Calculated properties

Calculations on a two-dimensional crystal of tungsten ditelluride (uniaxially strained in-plane by +0.8%, normal to a shortest lattice vector) with GGA-PBE yield an energy relative to the unstrained cell of 0.629 meV/atom and a uniaxial stress, positive in tension of 0.671 N/m.

With GGA-PBE, we obtain for a two-dimensional crystal of PdTiMoSe₆ (biaxial strain ε_∥ = -1.2%) (remark: doubtful) a work function of 5.1 eV.

Calculations on yttrium phosphide [Fm3̄m] with GGA-PBEsol yield a Poisson's ratio (Hill average) of 0.224, a longitudinal speed of sound in a polycrystal of 6.206 km/s, a transverse speed of sound in a polycrystal of 3.700 km/s and an elastic Debye temperature of 435.3 K.

Calculations on CoFe [Fd3̄m] with MEAM (force field) yield a volume of 11 Å³/atom. When CoFe (Pm-3m) is measured, the volume is 11.66 Å³/atom (diffraction).

With HSE06@PBE, we obtain for ordered Sn₀.₅Ge₀.₅O [P4/nmm] (+4.5% equibiaxial strain in (001), other strain components zero) a calculated band gap of 2.1 eV.

With LDA, we obtain for ordered InAs₀.₇₅Sb₀.₂₅ [Cm] ((001) in-plane biaxial strain of +2%) a volume of 30 Å³/atom.

Calculations on a two-dimensional crystal of Pd₅AlI₂ (uniaxially strained in-plane by +1.5%, normal to a shortest lattice vector) with r²SCAN (remark: doubtful) yield a density of states within about 0.2 eV of the Fermi level of 0.292 states/eV per atom.

Calculations on In₅GaAlN₇ [R3m] (+2.4% equibiaxial strain in (0001), other strain components zero) with GFN1-xTB (tight binding) yield an energy relative to the unstrained cell of 10.08 meV/atom and a mean in-plane stress, positive in tension of 4.003 GPa.

Calculations on ZrTi₆N₇ [C2/m] ((001) in-plane biaxial strain of -1.6%) with r²SCAN yield a density of states within about 0.4 eV of the Fermi level of 0.389 states/eV per atom, an energy relative to the unstrained cell of 9.731 meV/atom and a mean in-plane stress, positive in tension of -9.676 GPa.

With PBE+D3(BJ), we obtain for AlPS2Te2 [C2] (+1.5% biaxial strain in the (001) plane) a calculated band gap of 0.5 eV.

Calculations on CoNi₃GeSi₃ [Pm] (cell parameters taken from CoPt₃GeSi₃) with GGA-PBE yield a calculated band gap of 0.0 eV.

Calculations on WMoN2 [Cm] with GGA-PBEsol yield a lattice constant a of 9.830 Å, a lattice constant b of 5.679 Å, a lattice constant c of 5.673 Å, a density of 12.91 g/cm³, a mean distance to the nearest neighbour of 2.142 Å and a β of the conventional cell of 90.06 °.

Calculations on ordered MoSe₀.₂₅Te₁.₇₅ [P3m1] with rev-vdW-DF2 yield a hole mass (harmonic mean over directions) of 1.598 m_e.

With SevenNet-0 (machine-learned potential), we obtain for TiMo₂Si₂C₅ [R3m] a shear modulus (Hill average) of 36.64 GPa, a Young's modulus (Hill average) of 104.1 GPa, an elastic constant C11 of 275.4 GPa, an elastic constant C12 of 162.9 GPa, an elastic constant C13 of 201.2 GPa and an elastic constant C33 of 320.4 GPa.

Calculations on Li₂Pd₃SC₈ [R3̄m] (cell parameters taken from Li₂Pd₃SO₈) with GGA-PBE yield a density of states within about 0.4 eV of the Fermi level of 0.621 states/eV per atom.

Calculations on TaGe2 [P6222] (+1% uniaxial strain along [0001]) with r²SCAN yield a density of states within about 0.2 eV of the Fermi level of 0.351 states/eV per atom, an energy relative to the unstrained cell of 1.921 meV/atom and a uniaxial stress, positive in tension of 3.908 GPa.

With GGA-PBE, we obtain for CrWN₂ [P3̄m1] (under uniaxial strain of -1% in the [0001] direction) (remark: doubtful) a volume of 9 Å³/atom.

With GGA-PBE, we obtain for Sr₅Rh₁₂Co₂C₁₀ [Fmmm] a largest spin moment on one atom of 0.000 μB.

With revPBE, we obtain for a two-dimensional crystal of GeBiSbTe₄ (biaxial strain ε_∥ = +0.5%) (remark: doubtful) an ionization energy of 5.2 eV.

Calculations on wurtzite AlN [P63mc] (+1% biaxial strain in the (0001) plane) with r2SCAN+D3(BJ) yield a volume of 10 Å³/atom. Experiment gives unstrained AlN (P63mc) a volume of 10.43 Å³/atom (diffraction).

Calculations on GaAlAsSb [Pmm2] with PET-OMat-S (machine-learned potential) yield a formation energy of -0.2 eV/atom.

With r²SCAN, we obtain for WAl2 [Cmmm] a volume of 15 Å³/atom.

With GGA-PBE, we obtain for Cd₅Pb₃Te₈ [Cm] a density of 6.293 g/cm³, a mean distance to the nearest neighbour of 2.891 Å, a lattice constant a of 32.10 Å, a lattice constant b of 4.663 Å, a lattice constant c of 7.783 Å and a β of the conventional cell of 92.76 °.

With optB86b-vdW, we obtain for cubic potassium hexabromorhenate ((111) in-plane biaxial strain of +1%) (remark: not the ground state) a largest spin moment on one atom of 2.349 μB.